* tetragonal SnGa$_6$ZnN$_8$ [#111], with the lattice vectors of ZnAl$_6$SnN$_8$: HSE06 theoretical smallest valence-to-conduction band gap at the same k-point 2.471 eV
* cubic PbOs$_2$Ti [#225]: HISS (remark: doubtful) theoretical energy band gap 0.76 eV
* monoclinic HgN$_2$ [#12]: r2SCANh theoretical smallest valence-to-conduction band gap at the same k-point 1.604 eV
* tetragonal LaOBr [#129], under an applied pressure of 0.5 GPa: M06-2X theoretical smallest valence-to-conduction band gap at the same k-point 7.946 eV [lab value: LaOBr (P4/nmm) at ambient pressure: band gap = 5.35 eV (powder, diffuse reflectance)]
* CoAuBi3 [P21/m], +1% biaxial strain in the (001) plane: optB88-vdW DOS within ~0.2 eV of E$_F$ 0.613 states/eV per atom
* KLiZnTe2 [P3m1]: SevenNet-l3i5 (machine-learned potential) (remark: without LO-TO splitting) highest optical phonon frequency at Γ 304 1/cm
* monoclinic Li$_3$Fr$_2$IBr$_4$ [#8]: r²SCAN average I nearest-neighbor distance 2.706 Å, average Br nearest-neighbor distance 2.534 Å
* orthorhombic TaSiP$_2$ [#38]: GGA-PBEsol DOS within ~0.2 eV of E$_F$ 0.426 states/eV per atom, ⟨v$_F$⟩ 4.164 10⁵ m/s, Voigt–Reuss–Hill shear modulus 71.05 GPa, E$_{Hill}$ 183.5 GPa, isotropically averaged Drude plasma energy 4.034 eV, ⟨ρλ⟩ (orientational average) 15.13 10⁻¹⁶ Ω m²
* tetragonal LaTeSe2O [P4/nmm, #129]: N12 theoretical energy band gap 0.00 eV
* cubic Cr$_3$Si [#225], -0.8% uniaxial deformation along [001]: r²SCAN (remark: doubtful) V/N 12.0 Å3/atom [lab value: unstrained Cr3Si (Pm-3n): volume = 11.81 Å³/atom (diffraction)]
* monoclinic SnPb$_2$CaTe$_4$ [#10]: GGA-PBEsol E$_{form}$ -0.66 eV atom⁻¹
* tetragonal AuNbTi [#129], under an applied pressure of 16 GPa: SCAN+rVV10 V/N 15.6 Å3/atom
* tetragonal SnCdAgCuS$_4$ [#82]: GGA-PBEsol K$_0$ 68 GPa
* tetragonal AuNiAg$_4$ [#123], with the lattice vectors of Rh$_4$NiAu: r2SCAN+rVV10 DOS within ~0.2 eV of E$_F$ 0.358 states/eV per atom
* monoclinic SnTi$_2$Sr$_2$O$_8$ [#12]: Hartree-Fock (remark: doubtful: the cell is unstable against strain in DFT) Voigt–Reuss–Hill shear modulus 58.70 GPa, E$_{Hill}$ 154.2 GPa, Voigt-Reuss-Hill Poisson ratio ν$_{VRH}$ 0.313, polycrystalline P-wave velocity 6.780 km s⁻¹, shear sound speed (polycrystalline) 3.534 km s⁻¹, θ$_D$^el 487.7 K
* tetragonal Al$_3$Rh$_2$Nb [#123]: PET-MAD-S 1.6 (machine-learned potential) E$_{form}$ -0.88 eV atom⁻¹
* In2Al3As4Bi [R3m]: PBE0 theoretical smallest valence-to-conduction band gap at the same k-point 0.991 eV
* hexagonal GaTi$_4$O$_2$S [#187]: GGA-PBEsol E$_{form}$ -1.74 eV atom⁻¹
* Cd7ZnTe8 [P3m1]: r²SCAN V/N 34.4 Å3/atom
* rhombohedral ZnV$_2$N [#166], with the lattice vectors of Ti$_2$ZnN: GGA-PBEsol ρ(300 K) 28.0 μΩ·cm
* Zr2PdBi3 [P-4m2]: HISS DOS within ~0.2 eV of E$_F$ 0.407 states/eV per atom
* Cs3RbAu2P2 [Pm], +3% biaxial strain in the (001) plane: HSE06 theoretical smallest valence-to-conduction band gap at the same k-point 1.463 eV
* tetragonal In$_6$P$_3$As$_2$Sb [#115]: GGA-PBEsol C$_{44}$ 35.17 GPa, Voigt-Reuss-Hill Poisson ratio ν$_{VRH}$ 0.299, empirical Vickers hardness estimate 4.057 GPa, polycrystalline P-wave velocity 4.223 km s⁻¹, shear sound speed (polycrystalline) 2.261 km s⁻¹, θ$_D$^el 248.4 K
* tetragonal YBaS$_2$F [#123]: GGA-PBEsol C$_{13}$ 20.50 GPa, C$_{33}$ 173.6 GPa, C$_{44}$ 22.41 GPa, Voigt-Reuss-Hill Poisson ratio ν$_{VRH}$ 0.267, polycrystalline P-wave velocity 5.258 km s⁻¹, shear sound speed (polycrystalline) 2.964 km s⁻¹
* rhombohedral In$_7$P$_2$AsSb$_4$ [#160]: vdW-DF-C09 (remark: doubtful: it includes the strain energy of another functional's geometry) E$_{form}$ -0.05 eV atom⁻¹
* trigonal SnVS$_2$Se$_2$ [#164]: r2SCAN+D3(BJ) C$_{13}$ 12.00 GPa, C$_{33}$ 34.21 GPa, C$_{44}$ 7.23 GPa, largest on-site spin moment 1.370 Bohr magnetons, Voigt-Reuss-Hill Poisson ratio ν$_{VRH}$ 0.363
* CoFe7 [Fm-3m]: r²SCAN DOS within ~0.2 eV of E$_F$ 0.873 states/eV per atom, electron spin polarization in an energy window around E$_F$ -69.43 %, largest on-site spin moment 2.903 Bohr magnetons
* CaTlSbBr6 [P312]: r2SCAN+SOC E$_{form}$ -1.39 eV atom⁻¹
* AgCuCdSiTe4 [I-4], +1% biaxial strain in the (110) plane: r²SCAN min. optical phonon freq. at Γ (imag. as negative) 35.57 1/cm
* triclinic Sn$_2$Ag$_4$S$_2$Te$_3$Se [#1]: HSE06 theoretical energy band gap 0.65 eV
* wurtzite GaP [P63mc]: HSE06 theoretical energy band gap 2.20 eV [lab value: GaP (wurtzite, P63mc): band gap = 2.13 eV (nanostructure, 4 K)]
* rhombohedral BiBaO$_3$: r²SCAN cell parameter a 6.196 Å, cell length c 14.96 Å, ρ 7.900 g/cm3, avg. NN distance r$_{NN}$ 2.264 Å, shortest Bi–X distance (X in the first shell) 2.126 Å, first-shell Bi bond distance (max.) 2.297 Å [lab value: a = 6.179, c = 15.039 Å (diffraction); BiBaO3 (orthorhombic): density = 7.88 g/cm³]